Computed values

When monoclinic Ba2 Mn3 O14 Pd7 [C2/m] is calculated with PBE+U, the net spin moment is 0.2 μB/atom. When V2AlC MAX phase [P63/mmc] (-2% biaxial strain in the (0001) plane) is calculated with r²SCAN, the atomic volume is 12 Å³ per atom. When orthorhombic Ag4 Al1 O6 V1 [F222] is calculated with GGA-PBE, the atomic volume is 12 Å³ per atom. We ran SevenNet-l3i5 (machine-learned potential) on triclinic O4 Sc1 Ta1 [P-1] and found that its Voigt–Reuss–Hill shear modulus is 80.43 GPa, its Young's modulus (Voigt–Reuss–Hill average) is 208.3 GPa, its ν (Hill average) is 0.295, its polycrystalline longitudinal elastic wave velocity v_l is 6.221 km/s, its v_t (polycrystal) is 3.355 km/s and its θ_D from the mean sound velocity is 497.9 K. When monoclinic ordered Ga0.5Al0.5As [Cm] is calculated with r²SCAN, the heat of formation is -0.5 eV/atom. We ran Stillinger-Weber (force field) on Hg6SSe2Te3 [P3m1] and found that its atomic volume is 30 Å³ per atom. We ran GGA-PBE on CsCl-type ScCu and found that its atomic volume is 17 Å³ per atom. In experiments on it, the volume is 17.26 Å³/atom (diffraction). When rhombohedral Ba2 Hf3 O12 Zr2 [R-3] is calculated with GGA-PBEsol, the ρ is 7.492 g cm⁻³, the ⟨d_NN⟩ is 2.110 Å, the lattice parameter a is 5.561 Å, the cell length c is 29.41 Å and the average distance from the Hf site to its first coordination shell is 2.058 Å. We ran PET-OMat-S (machine-learned potential) on monoclinic ordered Ge0.75Si0.25O2 [P2] (+0.5% biaxial strain parallel to (001)) and found that its strain energy per atom is 0.612 meV atom⁻¹ and its average in-plane normal stress (+ tensile, − compressive) is 2.123 GPa. When Cs4BiTaCl12 [R-3m] is calculated with GGA-PBE, the harmonic average of the effective mass of holes over crystal directions is 3.353 m₀. We ran PET-MAD-S 1.6 (machine-learned potential) on orthorhombic ordered Sn0.5Ge0.5O2 [Cmmm] and found that its atomic volume is 11 Å³ per atom. We ran GGA-PBEsol on Al2AsP [R3m] and found that its ρ is 3.064 g cm⁻³, its ⟨d_NN⟩ is 2.393 Å, its lattice parameter a is 3.942 Å, its cell length c is 19.32 Å and its mean distance between the phosphorus site and the 4 closest atoms is 2.390 Å. When tetragonal Co1 Cu1 [P4/mmm] is calculated with WC, the DOS near E_F (about ±0.4 eV) is 1.079 states/eV per atom, the spin polarisation near the Fermi level is -67.53 % and the maximum site-projected spin moment is 1.654 μ_B. When KLaCr2O6 [P4/mmm] (at 8 GPa) is calculated with GGA-PBE, the DOS near E_F (about ±0.2 eV) is 0.485 states/eV per atom, the spin polarisation near the Fermi level is 99.27 % and the maximum site-projected spin moment is 1.529 μ_B. We ran r²SCAN on monoclinic As1 Ga3 O12 P2 [C2] (+0.8% biaxial strain parallel to (100)) and found that its computed direct gap E_g,dir is 4.749 eV. When tetragonal Cu1 Sb2 Si1 [P4/mmm] (at 4 gigapascals) is calculated with PET-OMAD-S (machine-learned potential), the atomic volume is 19 Å³ per atom. We ran LAK on orthorhombic C2 Hf3 N6 Nb5 [Amm2] and found that its DOS near E_F (about ±0.4 eV) is 0.308 states/eV per atom. We ran PBE+D3(BJ)-ATM on trigonal In1 N3 Y2 [P-3m1] (at 10 gigapascals) and found that its lowest q = 0 optical phonon frequency ν_opt (minus sign if imaginary) is 110.9 1/cm and its ⟨ε_∞⟩ is 8.873. When orthorhombic Ge1 Si5 [Imm2] (sheared by +1.2% between the [100] and [001] axes) is calculated with GLLB-SC (remark: doubtful), the average electron effective mass is 0.28 m₀. When KV2O5 [Pmmn] is calculated with HSE03, the maximum site-projected spin moment is 0.418 μ_B. When hexagonal Ag1 Co3 [P-6m2] (in the Co3Pd lattice) is calculated with LDA, the net spin moment is 1.1 μB/atom. When α-Si3N4 is calculated with GFN1-xTB (tight binding), the average electron effective mass is 0.88 m₀. As measured, Si3N4 (amorphous) has an electron mass of 0.5 m_e (film, approximate value). When Al8P3As5 [P2] (on the lattice of Ga8P3As5) is calculated with HSE, the computed direct gap E_g,dir is 2.124 eV. We ran LDA on monoclinic Co1 Ni4 Si10 [C2/m] (uniaxially strained by -1.5% along [010]) and found that its computed electronic band gap is 0.0 eV. We ran GGA-PBEsol on tetragonal Ba1 O6 Pb1 Ti2 [P4/mmm] and found that its heat of formation is -2.8 eV/atom. When Pd2GeSi [Pmc21] is calculated with GGA-PBE, the DOS near E_F (about ±0.2 eV) is 0.254 states/eV per atom. We ran PET-MAD-S 1.6 (machine-learned potential) on tetragonal Hf2 N5 Nb2 Zr1 [I4mm] (-0.8% biaxial strain parallel to (100)) and found that its atomic volume is 11 Å³ per atom. When rhombohedral Eu1 Si8 Sr3 [R32] is calculated with SevenNet-0 (machine-learned potential), the lowest q = 0 optical phonon frequency ν_opt (minus sign if imaginary) is 25.15 1/cm. When cubic Al2 Ba1 [Fd-3m] (in the CaAl2 lattice) is calculated with revTPSS, the DOS near E_F (about ±0.2 eV) is 0.492 states/eV per atom. We ran GGA-PBEsol on Sr2NbTiO6 [P4/mmm] (-1.5% biaxial strain in the (110) plane) and found that its lattice parameter a is 3.957 Å, its cell length c is 7.797 Å, its ρ is 5.606 g cm⁻³, its ⟨d_NN⟩ is 2.107 Å, its minimum first-shell distance around O is 1.932 Å and its distance from O to its farthest first-shell neighbor is 1.978 Å. We ran GGA-PBE on SnSi5C3Ge3 [P3m1] (remark: doubtful: it includes the strain energy of another functional's geometry) and found that its heat of formation is 0.4 eV/atom. We ran GGA-PBE on NaAgO [P4/mmm] and found that its computed electronic band gap is 0.0 eV.